Simulation summary

C15 YAl2; PBEsol; density ρ: 3.988 g/cm3; average nearest-neighbour interatomic distance: 2.919 Å; unit-cell parameter a: 7.807 Å; mean distance between the yttrium site and the 16 closest atoms: 3.273 Å [observed: density 3.933 g/cm³ (X-ray density), a = 7.86 Å (MgCu2 type (C15))]
cubic Laves phase HfV2, biaxially strained by +1% in the (001) plane; PBEsol; density ρ: 9.887 g/cm3; average nearest-neighbour interatomic distance: 2.680 Å; shortest bond length from V to its first coordination sphere: 2.542 Å; distance from vanadium to the furthest atom in its first coordination sphere: 2.577 Å; strain perpendicular to the (001) plane: -1.758 % [observed: unstrained HfV2 (Laves C15, Fd-3m): density 9.3 g/cm³]
orthorhombic ordered Ga0.5Al0.5P in Ima2; PBE; density ρ: 3.157 g/cm3; average nearest-neighbour interatomic distance: 2.382 Å; unit-cell parameter a: 7.786 Å; unit-cell edge length b: 7.785 Å; length of lattice vector c: 11.01 Å
orthorhombic PdAuIn8 in C222; PBE; density ρ: 8.018 g/cm3; average nearest-neighbour interatomic distance: 2.828 Å; unit-cell parameter a: 6.489 Å; unit-cell edge length b: 11.97 Å; length of lattice vector c: 6.515 Å; mean distance between the indium site and the 4 closest atoms: 2.991 Å
orthorhombic HfZr2Se6 in Immm; PBE; density ρ: 6.519 g/cm3; average nearest-neighbour interatomic distance: 2.786 Å; unit-cell parameter a: 4.921 Å; unit-cell edge length b: 6.647 Å; length of lattice vector c: 13.00 Å; mean distance between the selenium site and the 4 closest atoms: 2.854 Å
tetragonal rutile SnO2; r2SCAN; density ρ: 6.869 g/cm3; average nearest-neighbour interatomic distance: 2.062 Å; unit-cell parameter a: 4.766 Å; length of lattice vector c: 3.208 Å; minimum distance from Sn to any other atom: 2.062 Å [observed: density 6.95 g/cm³ (298 K), a = 4.72, c = 3.18 Å (powder, room-temperature XRD)]
trigonal Al3B5P8 in P3m1; r2SCAN+D3(BJ); density ρ: 2.725 g/cm3; average nearest-neighbour interatomic distance: 2.050 Å; unit-cell parameter a: 3.270 Å; length of lattice vector c: 25.19 Å; average distance from the P site to the atoms in its nearest-neighbour shell: 2.131 Å
rhombohedral Pt3NiSe4 in R3m; rev-vdW-DF2; density ρ: 10.46 g/cm3; average nearest-neighbour interatomic distance: 2.426 Å; unit-cell parameter a: 3.716 Å; length of lattice vector c: 38.22 Å; mean distance between the selenium site and the 3 closest atoms: 2.426 Å